First-principles data

GeS2 in P21, No. 4
functional: DFT-PBEsol
ΔH_f: -0.25 eV/atom
measured: GeS2 (P21/c): formation enthalpy -125 kJ/mol (at 298 K, by fluorine bomb calorimetry)

Ga3AlPAs3 in R3m, No. 160, under biaxial strain of +2.4% in the (11-20) plane
functional: DFT-HSE06
lowest optical phonon frequency at Γ (imaginary shown as negative): 54.64 cm-1

Cs2MoOBr5 in I4mm, No. 107, under biaxial strain of +3% in the (001) plane
functional: CHGNet 0.3.0 (machine-learned potential)
average volume per atom: 38.0 Å³ per atom

M-YTaO4, ε_[100] = +2%, uniaxial
functional: PBE0
lowest optical phonon frequency at Γ (imaginary shown as negative): 106.1 cm-1

beta-Co2As2O7, at 15 gigapascals
functional: vdW-DF2
remark: doubtful: the cell isn't fully relaxed
average volume per atom: 11.5 Å³ per atom
measured: Co2As2O7 (P-1) at ambient pressure: volume 11.81 Å³/atom (295 K, diffraction)

Li2InGaSe4 in I-4, at 6 GPa
functional: PBEsol+D3(BJ)
calculated lowest direct bandgap: 2.222 eV

LaTeBr in P4/nmm, No. 129, at the lattice parameters of LaTeCl
functional: LC-ωPBE
calculated lowest direct bandgap: 5.258 eV

ScZrN2 in P4/mmm, -1% uniaxial strain along [110]
functional: DFT-PBEsol
lowest optical phonon frequency at Γ (imaginary shown as negative): 244.1 cm-1

ordered AlAs0.5Sb0.5 in P3m1, No. 156, at 1 gigapascals
functional: DFT-r2SCAN
calculated lowest direct bandgap: 0.801 eV

L12 Ni3Ge, (111) biaxial strain, ε_∥ = -4.5%, ε_⊥ = 0
functional: DFT-PBEsol
average v_F: 1.614 10⁵ m/s
strain-induced change in total energy: 84.61 meV atom⁻¹
average in-plane stress (tensile positive): -31.17 GPa

LaRhGe3 in I4mm, No. 107
functional: PET-OMAD-S (machine-learned potential)
remark: without LO-TO splitting
maximum zone-center phonon frequency (no LO-TO splitting): 259 cm-1
measured: highest zone-centre phonon 267.1 cm⁻¹ (body-centred tetragonal, non-centrosymmetric, single crystal, 10 K, Raman scattering)

Zr2ZnN in C2/m, No. 12
functional: DFT (LDA)
average volume per atom: 15.3 Å³ per atom

Ge2AlTaO6 in Pmm2, No. 25
functional: DFT (LDA)
calculated band gap: 1.82 eV

YNb2Ge2 in I4/mmm, No. 139, at the lattice parameters of YV2Ge2
functional: DFT-HSE06
D(E) averaged from about 0.2 eV below to about 0.2 eV above E_F: 0.237 states/eV per atom

Mg2ZrTiO6 in C2/m
functional: DFT-r2SCAN
mass density: 4.292 g/cc
average nearest-neighbor distance ⟨d_NN⟩: 1.978 Å
a-axis length: 9.158 Å
cell parameter along the b axis: 5.549 Å
c-axis lattice parameter: 5.163 Å
cell angle beta (conventional cell): 123.2 °

Hf6NiAl2 in P-62m, No. 189
functional: DFT-PBEsol
D(E) averaged from about 0.2 eV below to about 0.2 eV above E_F: 0.989 states/eV per atom

SrCa3Zn2 in P4mm
functional: DFT-r2SCAN
bulk elastic modulus: 24 GPa

ordered HgS0.5Te0.5 in I-42d, No. 122
functional: DFT-PBEsol
remark: without LO-TO splitting
maximum zone-center phonon frequency (no LO-TO splitting): 252 cm-1

Ti3In5 in Pmmm, No. 47
functional: AM05
remark: doubtful: it includes the strain energy of another functional's geometry
ΔH_f: -0.15 eV/atom

Ca4AgZn in P4/mmm, No. 123
functional: SG4
D(E) averaged from about 0.2 eV below to about 0.2 eV above E_F: 0.932 states/eV per atom

CaGa2O4 in P21/m, No. 11
functional: DFT-PBEsol
G_VRH: 67.78 GPa
polycrystalline Young's modulus (Hill): 175.6 GPa
ν (Hill average): 0.295
speed of sound (longitudinal, polycrystalline): 6.754 km s⁻¹
v_t (polycrystal): 3.642 km s⁻¹

Ca2BiTaO6 in R-3, No. 148
functional: DFT-PBEsol
bulk elastic modulus: 134 GPa

Zr4PtAu in P4/mmm, No. 123
functional: DFT-r2SCAN
average volume per atom: 20.6 Å³ per atom

Mn2B2Si in Cmmm, -1.6% biaxial strain in the (001) plane
functional: DFT-HSE06
calculated band gap: 0.00 eV

CaSnO3 in R-3, No. 148, ε_[11-20] = -1%, uniaxial
functional: HSE06+BSE
refractive index n at 589 nm with electron-hole interaction: 2.007

GdRu2 in Fd-3m
functional: DFT-HSE06
remark: not the ground state; without LO-TO splitting
maximum zone-center phonon frequency (no LO-TO splitting): 245 cm-1

Nb4Pt in C2/m, No. 12
functional: MACE-MPA-0 (machine-learned potential)
G_VRH: 62.08 GPa
polycrystalline Young's modulus (Hill): 169.8 GPa
ν (Hill average): 0.368
speed of sound (longitudinal, polycrystalline): 5.266 km s⁻¹
v_t (polycrystal): 2.408 km s⁻¹
Debye temperature from elastic constants: 310.7 K

La2CrMoO8 in C2, No. 5, ε_[001] = +3%, uniaxial
functional: DFT-HSE06
net magnetization: 0.17 Bohr magnetons per atom

GeAlSbSe in P3m1, No. 156
functional: rVV10
m_e*: 0.18 m0

ordered In0.5Al0.5P in P-4m2, No. 115
functional: DFT-PBEsol
average volume per atom: 22.8 Å³ per atom

BaSnTeO6 in P-6c2, No. 188
functional: DFT-r2SCAN
ΔH_f: -1.96 eV/atom

ordered HgS0.75Te0.25 in P3m1, No. 156
functional: PET-OMAD-S (machine-learned potential)
average volume per atom: 27.4 Å³ per atom